First-principles data

[DFT-PBEsol] rhombohedral Ca₂PtGaO₆ (R3̄), at p = 16 GPa (remark: without LO-TO splitting): maximum zone-center phonon frequency (no LO-TO splitting) = 813 cm-1
[DFT-r2SCAN] monoclinic GaGe₃C₃N (Pm), lattice parameters set to GaSi₃C₃N values (remark: without LO-TO splitting): maximum zone-center phonon frequency (no LO-TO splitting) = 903 cm-1
[DFT-r2SCAN] tetragonal ordered In₀.₄Ga₀.₆P (I4̄m2) (remark: without LO-TO splitting): maximum zone-center phonon frequency (no LO-TO splitting) = 371 cm-1
[DFT-PBEsol] TiSSe (Pnma) (remark: without LO-TO splitting): maximum zone-center phonon frequency (no LO-TO splitting) = 379 cm-1
[DFT-PBEsol] orthorhombic TaRh₂ (Cmmm), biaxially strained by +1.6% in the (001) plane (remark: without LO-TO splitting): maximum zone-center phonon frequency (no LO-TO splitting) = 234 cm-1
[DFT-r2SCAN] α-RbN3 (I4/mcm) (remark: without LO-TO splitting): maximum zone-center phonon frequency (no LO-TO splitting) = 2100 cm-1; vs measured: highest zone-centre phonon 2008 cm⁻¹ (infrared)
[MACE-MPA-0 (machine-learned potential)] hexagonal Hf₂TiMnAl₃ (P6mm), +2% [112̄0] uniaxial strain (remark: without LO-TO splitting): maximum zone-center phonon frequency (no LO-TO splitting) = 371 cm-1
[DFT-r2SCAN] tetragonal RuSn₂ (I4/mcm), biaxially strained by +2% in the (110) plane (remark: without LO-TO splitting): maximum zone-center phonon frequency (no LO-TO splitting) = 214 cm-1